r2SCAN+SOC predicts that rhombohedral SrAgCu<sub>2</sub> (space group R-3m) has a calculated band gap of 0.00 eV.

PET-OMat-S (machine-learned potential) predicts that NaCl-type SnSe ([111] axis strained uniaxially by -3%) has an energy relative to the unstrained cell of 2.471 meV/atom and a uniaxial stress, positive in tension of -0.925 GPa.

PET-OMat-S (machine-learned potential) gives cubic Co<sub>3</sub>Ni (space group Pm-3m) (remark: without LO-TO splitting) a top optical phonon of 251 cm-1.

GGA-PBEsol predicts that tetragonal Ti<sub>4</sub>Fe (space group I4/m) (at p = 12 GPa) (remark: without LO-TO splitting) has a top optical phonon of 319 cm-1.

PET-OMAD-S (machine-learned potential) gives Sn2Si3Ge5 (space group R3m) an energy of formation of 0.07 eV/atom.

As measured, unstrained LiO (P63/mmc) has a volume of 8.37 Å³/atom (diffraction). PET-OMat-S+D3(BJ) (machine-learned potential) gives hexagonal LiO (space group P6<sub>3</sub>/mmc) ((11-20) in-plane biaxial strain of -1%) a volume of 7.7 Å³/atom.

r²SCAN gives ZrPdAg (space group I4mm) an energy of formation of -0.48 eV/atom.

DFT-LDA gives cubic MgZr<sub>3</sub>N (space group Pm-3m) (remark: without LO-TO splitting) a top optical phonon of 558 cm-1.